crystal & space group & system & method & remark & result & expt. \\
\hline
Bi2Te3 & - & nanosheet & WC & - & E_vac − E_VBM 5.43 eV & - \\
berthierite (FeSb2S4) & Pnma & +2.4% biaxial strain in the (001) plane, other dimensions held & PBE0 & - & theoretical smallest direct gap 2.642 eV & - \\
rhombohedral AlB4Sb5 & R3m & - & PBE & - & electronic density of states near the Fermi level (within about 0.2 eV) 0.126 states/eV per atom & - \\
CsBrF6 & R-3 & - & GW (G0W0 from PBEsol) & - & theoretical smallest direct gap 7.084 eV & - \\
wurtzite InN & - & - & PBE & - & minimum optical phonon frequency ω_min at the Γ point (imaginary modes negative) 84.25 cm^-1 & - \\
orthorhombic ZrGe2SiO8 & Cmm2 & - & rigid-ion Morse (force field) & without LO-TO splitting & highest-frequency Γ mode without LO–TO splitting 1002 cm^-1 & - \\
AuNaTe4 & P2/c & at 4 GPa & r2SCAN & - & longest Te–X distance (X = first-shell neighbor) 2.760 Å; ΔV/V0 -14.36 % & - \\
TlI & - & nanosheet & MACE-MPA-0 (machine-learned potential) & - & formation energy from the elements -0.78 eV atom⁻¹ & - \\
trigonal Al3PAs2 & P3m1 & [11-20], [0001] shear strain component = +4.5% & PBE & - & CBM effective mass 0.34 m₀ & - \\
AuCu3-type ScIn3 & Pm-3m & - & PBE & - & electronic density of states near the Fermi level (within about 0.2 eV) 0.524 states/eV per atom; ⟨vF⟩ 5.726 10⁵ m/s; free-carrier plasma energy averaged over all directions 6.079 eV; direction-averaged ρλ 10.75 10⁻¹⁶ Ω m² & - \\
Ba2SnTiO6 & Fm-3m & - & r2SCAN & - & formation energy from the elements -2.98 eV atom⁻¹ & - \\
rhombohedral AuBiSSe & R3m & - & PBE+D3(BJ) & - & cell volume per atom 27.0 Å³/atom & - \\
cubic AuInCr4S8 & F-43m & - & PBEsol & - & formation energy from the elements -0.64 eV atom⁻¹ & - \\
In4TeSeS2 & - & sheet, -2% uniaxial strain in its plane, at right angles to a shortest lattice vector & r2SCAN & doubtful & E_vac − E_VBM 6.20 eV & - \\
tetragonal YAlN2 & P4/mmm & - & PBEsol & - & K0 186 GPa & - \\
rhombohedral Ru3Rh & R-3m & - & PBEsol & - & cell volume per atom 13.4 Å³/atom & - \\
TaNb3Se8 & P2/m & -0.75% uniaxial strain along [100] & PBEsol & - & unit-cell parameter a 5.700 Å; cell length b 3.405 Å; cell parameter along the c axis 13.07 Å; mass per unit volume 7.144 g/cm³; mean distance to the closest neighbouring atom 2.547 Å; shortest Nb–X distance (X in the first shell) 2.546 Å & - \\
cubic ZnFeGa4O8 & F-43m & at 9 GPa & PBEsol & doubtful & electronic density of states near the Fermi level (within about 0.4 eV) 0.205 states/eV per atom; DOS spin polarization near EF -95.26 % & - \\
trigonal In4Te2SeS & P3m1 & - & PBE+D3(BJ) & - & minimum optical phonon frequency ω_min at the Γ point (imaginary modes negative) 20.02 cm^-1 & - \\
hexagonal SnGe & P63mc & uniaxially strained by -1.2% along [0001] & MACE-MPA-0 (machine-learned potential) & - & strain energy 1.280 meV atom⁻¹; longitudinal stress in uniaxial tension (+) or compression (−) -1.209 GPa & - \\
Ca2AgO6I & Fm-3m & - & PBE+D3 & - & theoretical electronic band gap 0.00 eV & - \\
hexagonal GaB5N3Sb3 & P-6m2 & - & RPBE & - & electronic density of states near the Fermi level (within about 0.4 eV) 0.212 states/eV per atom & - \\
hexagonal SrMnO3 & P63/mmc & non-spin-polarized & PBE & doubtful & energy difference ΔE with respect to the ferromagnetically initialised state 727.0 meV per Mn atom & - \\
tetragonal KCu4Se3 & P4/mmm & - & r2SCAN & - & unit-cell parameter a 3.969 Å; cell parameter along the c axis 9.860 Å; mass per unit volume 5.667 g/cm³; mean distance to the closest neighbouring atom 2.557 Å; shortest Cu–X distance (X in the first shell) 2.415 Å; longest Cu–X distance (X = first-shell neighbor) 2.807 Å & a = 4.019, c = 9.72 Å \\
MgCdZn2S4 & P3m1 & +2% biaxial strain in the (0001) plane & PBEsol & - & strain energy 5.983 meV atom⁻¹; mean in-plane normal stress in the tension-positive convention 2.198 GPa & - \\
orthorhombic Ti2CoNi3Si6 & Amm2 & - & RPBE & - & electronic density of states near the Fermi level (within about 0.4 eV) 0.335 states/eV per atom & - \\
In2GaAlO6 & R3 & - & HSEsol & - & theoretical electronic band gap 3.46 eV & - \\
cubic K2NaAsCl6 & Fm-3m & at 4 GPa & GW (G0W0 from PBE) & - & theoretical smallest direct gap 5.115 eV & - \\
orthorhombic Hf3ZrO8 & Amm2 & +1.5% biaxial strain parallel to (010) & PET-OMAD-S (machine-learned potential) & - & cell volume per atom 11.1 Å³/atom & - \\
lonsdaleite (C) & - & +2% biaxial strain parallel to (0001) & rSCAN & - & cell volume per atom 5.8 Å³/atom & unstrained C (P63/mmc): volume = 5.66 Å³/atom (diffraction) \\
hexagonal CuBi & P63/mmc & uniaxially strained by +3.6% along [1-100] & PET-MAD-S 1.6 (machine-learned potential) & - & cell volume per atom 21.4 Å³/atom & - \\
PbZnAsI & Pmm2 & - & TPSS & - & electronic density of states near the Fermi level (within about 0.2 eV) 0.306 states/eV per atom; ⟨vF⟩ 3.946 10⁵ m/s & - \\